zinc blende ZnS, under biaxial strain of +1.5% in the (001) plane by PET-OMat-S (machine-learned potential) -> average lattice thermal conductivity at room temperature 29.40 W/m-K, κL (⊥ c, 300 K) 28.87 W/m-K, c-axis lattice thermal conductivity at room temperature 30.47 W/m-K, directionally averaged lattice thermal conductivity at room temperature without isotope scattering 31.77 W/m-K; vs observed: unstrained ZnS (F-43m): thermal conductivity 27 W/(m K) (m-ZnS grade); unstrained ZnS (zincblende, F-43m): thermal conductivity 0.264 W/(cm K) (273 K), thermal conductivity 0.26 W/(cm K) (300 K)
MgBe2N2 (P-3m1), -1% uniaxial strain along [0001] by PET-MAD-S 1.6 (machine-learned potential) -> average lattice thermal conductivity at room temperature 40.21 W/m-K, κL (⊥ c, 300 K) 45.31 W/m-K, c-axis lattice thermal conductivity at room temperature 30.02 W/m-K, directionally averaged lattice thermal conductivity at room temperature without isotope scattering 42.28 W/m-K
zinc blende CdS (F4̄3m, cubic), under biaxial strain of +1.2% in the (001) plane by PET-OMAD-S (machine-learned potential) -> average lattice thermal conductivity at room temperature 17.86 W/m-K, κL (⊥ c, 300 K) 18.22 W/m-K, c-axis lattice thermal conductivity at room temperature 17.14 W/m-K, directionally averaged lattice thermal conductivity at room temperature without isotope scattering 18.86 W/m-K; vs observed: unstrained CdS (P63mc): thermal conductivity 20 W/(m K) (283 K, handbook value); unstrained CdS (greenockite, P63mc): thermal conductivity 14 W/(m K) (in the basal plane); unstrained CdS (wurtzite, P63mc): thermal conductivity 0.2 W/(cm K), or 20 W/(m K) (along c)